r2SCAN+U run on GdₓCa₁₋ₓTiO₃ (x = 0.5) in Pnma, orthorhombic, randomly mixed alloy finished: volume per atom = 11.5 Å3/atom
r2SCAN+rVV10 run on rhombohedral In₇S₁₀ in R32, rhombohedral finished: volume per atom = 26.3 Å3/atom
r2SCAN+rVV10 run on MgₓZn₁₋ₓSe (x = 0.104) in P6₃mc, hexagonal, randomly mixed alloy finished: volume per atom = 22.8 Å3/atom
r2SCAN+rVV10 run on trigonal Nb₂CTeSe in P3m1, trigonal finished: volume per atom = 18.5 Å3/atom
r2SCAN meta-GGA run on CuInₓGa₁₋ₓSe₂ (x = 0.5) in I4̄2d, tetragonal, randomly mixed alloy finished: volume per atom = 23.2 Å3/atom
r2SCAN meta-GGA run on orthorhombic Zn₃O₉S₂ in Cmcm, orthorhombic finished: volume per atom = 12.4 Å3/atom [measured: Zn3O9S2 (P21/m): volume 12.29 Å³/atom (diffraction)]
r2SCAN+rVV10 run on Ge0.633Hg0.367Te in R3m, random alloy finished: volume per atom = 27.4 Å3/atom
r2SCAN+rVV10 run on rhombohedral Te₄O₉ in R3̄, rhombohedral finished: volume per atom = 14.0 Å3/atom [measured: volume 13.97 Å³/atom (diffraction)]
r2SCAN+rVV10 run on tetragonal SnPd₅Se₂ in I4/mmm, tetragonal finished: volume per atom = 18.0 Å3/atom
r2SCAN+U run on gamma-Ni₂SiO₄ finished: volume per atom = 9.3 Å3/atom [measured: volume 9.30 Å³/atom (293 K, diffraction)]
r2SCAN+U run on LaVₓRh₁₋ₓO₃ (x = 0.5) in P2₁/c, monoclinic, randomly mixed alloy finished: volume per atom = 12.3 Å3/atom
r2SCAN meta-GGA run on hexagonal CuScGe in P6̄2m, hexagonal finished: volume per atom = 16.1 Å3/atom
r2SCAN+rVV10 run on Tl3InS2 in C2/m finished: volume per atom = 28.6 Å3/atom
r2SCAN+rVV10 run on CdₓPd₁₋ₓSe (x = 0.75) in P6₃mc, hexagonal, randomly mixed alloy (remark: The cell didn't keep the structure that is given, since its atoms moved up to 1.1 Å from their sites and it was strained by 6%, so its values are those of a distorted form) finished: volume per atom = 25.8 Å3/atom
r2SCAN meta-GGA run on IrₓRh₁₋ₓSi (x = 0.5) in Pnma, orthorhombic, randomly mixed alloy finished: volume per atom = 13.9 Å3/atom
r2SCAN meta-GGA run on AgGaSSe in I4̄2d, tetragonal, randomly mixed alloy finished: volume per atom = 23.1 Å3/atom